Simulation summary

At the GW (G0W0 from PBE) level, CsSr2AsCl2 (P-6m2, #187) shows a calculated smallest direct gap of 1.078 eV.
According to GFN1-xTB (tight binding), ZrTi3O8 (P2/m, #10) (ε_biax = +1.5% in the (100) plane) has a mean electron effective mass of 1.65 m_e.
According to DFT (PBEsol), Cu3Cd3P4 (P-43m) has a density of states within about 0.2 eV of the Fermi level of 0.487 states/eV per atom.
At the DFT (PBEsol) level, RuRhAl2 (P2/m) (P4/mmm order) (remark: doubtful) shows a density of states within about 0.4 eV of the Fermi level of 0.404 states/eV per atom.
At the DFT (PBEsol) level, Ga4P2AsSb (Pmm2, #25) shows a mean electron effective mass of 0.06 m_e.
At the PET-OMAD-S (machine-learned potential) level, TiTa (Cmmm, #65) (uniaxial strain ∥ [100]: -1.6%) (remark: without LO-TO splitting) shows a highest zone-center phonon frequency of 182 cm-1.
According to DFT (PBEsol), NiGe (nickel germanide) (Pm-3m, #221) has a volume of 12.6 Å³/atom. In experiments on NiGe (Pnma), the volume is 13.40 Å³/atom (diffraction).
At the DFT (r2SCAN) level, Ba2SnTiO6 (Pmm2) shows a calculated smallest direct gap of 3.123 eV.
According to PBE+D4, In5PAs4 (R3m) (+1.12% shear strain between [11-20] and [1-100]) has a calculated band gap of 0.00 eV.
According to DFT (PBE), SnGe (F-43m, #216) has a bulk modulus of 46 GPa.
According to DFT (PBE), LiCuH2 (R-3m) (started as C2/m) has a volume of 9.0 Å³/atom.
According to DFT (PBE), TiCo (Pm-3m, #221) (remark: not the ground state; doubtful) has a net magnetic moment of 0.44 μB/atom.
At the SevenNet-0 (machine-learned potential) level, Sr2SnZrO6 (P4/mmm, #123) shows a volume of 14.4 Å³/atom.
At the DFT (r2SCAN) level, CuNi3 (Pm-3m) (at 4 GPa) shows a volume of 10.5 Å³/atom.
According to DFT (LDA), AlBN2 (P-6m2, #187) (under 2 GPa pressure) has a volume of 11.2 Å³/atom.
At the SCAN level, Zr3Ge3Si6N16 (P1, #1) (remark: doubtful) shows a hole mass (harmonic mean over directions) of 2.463 m_e.
At the DFT (PBEsol) level, In2GaAlN4 (I-4, #82) (biaxially strained by +3% in the (001) plane, cell otherwise fixed) shows a lowest optical phonon at the zone centre (negative if imaginary) of 142.3 cm⁻¹.
At the DFT (PBE) level, high-temperature clinoenstatite (MgSiO3) (C2/c) (+2% uniaxial strain along [001]) shows a lattice constant a of 10.24 Å, a lattice constant b of 8.797 Å, a lattice constant c of 5.493 Å, a density of 2.936 g/cm³, a mean distance to the nearest neighbour of 1.720 Å and a shortest distance from Si to its first shell of neighbours of 1.616 Å. Experimentally, unstrained MgSiO3 (enstatite, Pbca) has a density of 3.209 g/cm³ (298 K, specific gravity).
At the AM05 level, face-centered cubic platinum shows a volume of 14.9 Å³/atom. In the lab, Pt (Fm-3m) shows a volume of 15.09 Å³/atom (diffraction).
According to RPBE, Ta5CrC6 (Cmmm, #65) has a density of states within about 0.4 eV of the Fermi level of 0.317 states/eV per atom, a spin polarisation near the Fermi level of 0.35 % and a largest spin moment on one atom of 2.040 μB.
According to PET-OMat-S (machine-learned potential), Li4AgInGe2 (R-3m, #166) has a shear modulus (Hill average) of 12.82 GPa, a Young's modulus (Hill average) of 34.96 GPa, an elastic constant C11 of 81.95 GPa, an elastic constant C12 of 29.31 GPa, an elastic constant C13 of 17.60 GPa and an elastic constant C33 of 90.27 GPa.
At the DFT (PBEsol) level, MgCdZnO3 (Cmc21, #36) shows a lattice constant a of 3.366 Å, a lattice constant b of 17.94 Å, a lattice constant c of 5.200 Å, a density of 5.290 g/cm³ and a mean distance to the nearest neighbour of 2.008 Å.
According to DFT (PBEsol), WCr2B3 (Cmcm, #63) has a formation energy of -0.51 eV/atom.
At the r²SCAN+rVV10 level, NbPI (P-6m2) (+1.5% biaxial strain in the (0001) plane, other dimensions held) shows a density of states within about 0.2 eV of the Fermi level of 1.021 states/eV per atom.